Calculated properties

1. BaLa₂O₃ (P3̄m1, No. 164): r2SCAN-L average volume per atom 18.2 Å³/atom
2. In₂Sc₃Sn (P4/mmm, No. 123): LDA electronic density of states near the Fermi level (within about 0.4 eV) 0.973 states/eV per atom
3. PbSe₆TeZr (Cm, No. 8): MACE-MPA-0 (machine-learned potential) (remark: doubtful: the cell and its end members may not have kept one structure) mixing energy relative to Pb₂TeSe₆ and Zr₂TeSe₆ in the C2/m structure 37.19 meV per atom
4. beta-ErH₂ (Fm3̄m, No. 225), (110)-plane biaxial strain: -1%: LDA+U average volume per atom 10.7 Å³/atom [experiment: unstrained ErH2 (Fm-3m): volume 11.20 Å³/atom (diffraction)]
5. SnCd4Se5 (I-4), +3% biaxial strain in the (001) plane: r2SCAN E_strained − E_unstrained 4.942 meV per atom, half-trace of the in-plane stress tensor (compression negative) 0.840 GPa
6. Ag₂O₇P₂ (C2/m, No. 12): r2SCAN average volume per atom 12.7 Å³/atom
7. CoO₆Pt₃ (Cmmm, No. 65), 8 GPa: PBEsol (remark: not the ground state) maximum site-projected spin moment 2.519 μ_B
8. AuInNi₂ (I4̄m2, No. 119): PBEsol B0 168 GPa
9. AuCN (R3m, No. 160): HSE06+D3 computed min. direct gap 4.578 eV
10. F₆K₂Pb (P3̄m1, No. 164): LDA E_f -2.60 eV atom⁻¹
11. InO₆ScSnSr (R3, No. 146): SOGGA (remark: doubtful: it includes the strain energy of another functional's geometry) E_f -2.40 eV atom⁻¹
12. BaGa₃H₃Sn₃Sr₂ (R3, No. 146): MS0 (remark: doubtful: it includes the strain energy of another functional's geometry) E_f -0.55 eV atom⁻¹
13. WTiC2 (P31m): PBEsol B0 255 GPa
14. Cs2MoBr5 (P4/mmm): PBEsol+SOC (remark: not the ground state) electronic density of states near the Fermi level (within about 0.2 eV) 0.392 states/eV per atom, maximum site-projected spin moment 2.405 μ_B, maximum on-site orbital magnetic moment (absolute value) 0.055 μ_B
15. delta-GaSe (P63mc), +2% uniaxial strain along [11-20]: rVV10 frequency of the lowest Γ-point optical mode (negative values denote imaginary frequencies) 11.89 cm-1
16. Cl₆InLaLiNa (R3, No. 146): MS0 E_f -1.93 eV atom⁻¹
17. V3IrGeSi3 (R3), on the lattice of Co3IrGeSi3: r2SCAN frequency of the lowest Γ-point optical mode (negative values denote imaginary frequencies) 140.9 cm-1
18. AlCNb₂ (R3m, No. 160): PBEsol intrinsic resistivity at 300 K 16.1 uOhm cm [experiment: AlCNb2 (MAX phase): resistivity 39 μΩ cm (300 K, residual resistivity ratio 2.8)]
19. CrB-type BTa, [100], [010] shear strain component = +1.5%: r2SCAN mean nearest-neighbor separation 2.138 Å, distance from boron to the closest atom in its first coordination shell 1.891 Å, distance from B to its farthest first-shell neighbor 1.891 Å
20. Bi₃Ga₇NP₃ (R3m, No. 160): r2SCAN computed band gap 0.00 eV
21. As₃Ga₇P₃Sb (R3m, No. 160), +2.4% axial strain along [0001] at fixed cross-section: r2SCANh computed band gap 0.48 eV
22. As₄Ca₃Cu₂Sn₂ (P3̄m1, No. 164): PBEsol (remark: without LO-TO splitting) top zone-centre optical mode 241 cm-1
23. AgBr₆Cu (R3̄, No. 148): LDA average volume per atom 24.4 Å³/atom
24. Cl₃CsK₂ (P3̄m1, No. 164), in the CsK₂Br₃ lattice: DD-RSH-CAM computed min. direct gap 8.455 eV